DFT results

Compound	Space group	Theory	Result	measured
NaFeBr3	Ama2, no. 40	DFT-HSE06	calculated direct gap Eg^dir 3.75 eV	-
C5H13NO	P2_12_12_1, no. 19	DFT-HSE06	calculated direct gap Eg^dir 7.05 eV; calculated band gap including spin-orbit coupling 6.99 eV	-
high-pressure hexagonal lithium carbonate	-	DFT-HSE06	calculated direct gap Eg^dir 6.32 eV; calculated band gap including spin-orbit coupling 5.79 eV	Li2CO3 (C2/c): optical gap = 7.5 eV (roughly, between 7.1 and 7.6 eV by the onset's assumed shape, at 295 K, by reflection electron energy loss spectroscopy)
RbPuO(PO4)	C2/c, no. 15	DFT-HSE06	calculated direct gap Eg^dir 2.71 eV	-
BaLa2PtO5	P4/mbm, no. 127	GW (G0W0@r2SCAN)	calculated direct gap Eg^dir 4.24 eV; QP renormalization factor Z_VBM 0.76; renormalisation factor Z at the conduction-band minimum 0.82; calculated band gap including spin-orbit coupling 3.83 eV; calculated smallest direct gap including spin–orbit coupling (SOC) 3.97 eV	-
Sr4Ti3Nb2O15	R-3m	DFT-HSE06	calculated direct gap Eg^dir 3.19 eV; calculated band gap including spin-orbit coupling 3.10 eV	-
GdAl3(BO3)4	R32	DFT-HSE06	calculated direct gap Eg^dir 7.28 eV	optical gap = 7.08 eV (UV transmission cut-off edge)
CsLaSeS	R3m	DFT-HSE06	calculated direct gap Eg^dir 3.35 eV; calculated band gap including spin-orbit coupling 2.91 eV; calculated smallest direct gap including spin–orbit coupling (SOC) 3.22 eV	-